First-principles data

## GaN in P6_3/mmc, no. 194
CHGNet 0.3.0 (machine-learned potential) results
volume: 9.9 A^3/atom
experimental value: GaN (P63mc): volume 11.52 Å³/atom (diffraction)

## Ba2O6SnTi in P4/mmm, no. 123, +3% biaxial strain in the (110) plane
PBEsol results
volume: 13.9 A^3/atom

## CrHO2 in Pm, no. 6, -1.2% uniaxial strain along [001]
PBEsol results
largest single-site spin moment (m_max): 2.702 Bohr magnetons
strain energy E_s: 0.692 meV/atom
uniaxial normal stress (compression negative): -2.046 GPa

## cubic SeZn
GW (G0W0 from PBE) results
calculated band gap: 1.85 eV
experimental value: band gap 2.7 eV (bulk)

## Br6Cs2LaLi in Fm-3m, no. 225, on the lattice of Cs2LiLaI6
PBE results
mean nearest-neighbor separation: 3.288 Å
mean bond length between the Br site and its 2 nearest neighbours: 3.081 Å

## Li2ThN2 in P-3, at 9 GPa
PBEsol results
frequency of the lowest Γ-point optical mode (negative values denote imaginary frequencies): 21.52 cm-1
one-third of the trace of the high-frequency dielectric tensor: 7.229
directionally averaged long-wavelength refractive index: 2.689
birefringence n_∥ − n_⊥ relative to the optic axis: -0.389

## AlF5Ni in C2/m, no. 12, +0.8% biaxial strain in the (001) plane
PBEsol results
cell parameter a: 7.105 Å
unit-cell edge length b: 7.369 Å
c: 3.528 Å
volumetric mass density: 3.742 g cm⁻³
mean nearest-neighbor separation: 1.815 Å
shortest center-to-vertex distance in the Al coordination polyhedron: 1.764 Å

## W3MoTe8 in Pm, at 2 GPa
PBE+D3(BJ) results
electronic density of states near the Fermi level (within about 0.4 eV): 0.312 states/eV per atom

## Cu3Au-type PbPt3
PBEsol results
density of states at the Fermi energy: 0.306 states/eV per atom
mean magnitude of the group velocity on the Fermi surface: 2.857 10⁵ m/s
Hill shear modulus: 51.68 GPa
isotropic Young's modulus in the Voigt–Reuss–Hill (VRH) scheme: 143.0 GPa
stiffness matrix element C11: 255.2 GPa
stiffness matrix element C12: 180.6 GPa

## bcc Ni
EAM (force field) results
structural energy difference ΔE relative to the fcc phase: 73.29 meV/atom

## GaPt2Re in Fm-3m, no. 225
PBEsol results
volumetric mass density: 17.85 g cm⁻³
mean nearest-neighbor separation: 2.693 Å
cell parameter a: 6.218 Å
mean bond length between the Re site and its 8 nearest neighbours: 2.693 Å

## Al2CuIr in P4/mmm, no. 123
PBEsol results
volume: 13.1 A^3/atom

## B2 HfRu in Pm-3m, no. 221, -1% biaxial strain in the (110) plane
PBEsol results
volume: 16.3 A^3/atom
experimental value: unstrained HfRu (Pm-3m): volume 16.77 Å³/atom (diffraction)

## InTe in Fm-3m, no. 225, at 2 GPa
AM05 results
electronic density of states near the Fermi level (within about 0.2 eV): 0.435 states/eV per atom

## alpha-Bi2Se3, +0.8% biaxial strain in the (0001) plane
HSE06@PBE results
calculated minimum direct energy gap: 0.482 eV
experimental value: Bi2Se3 (R-3m): optical gap 0.3 eV (infrared transmission and reflection on cleaved flakes)

## N2TiZr in R-3m, no. 166, at 5 GPa
PBE results
volume: 10.7 A^3/atom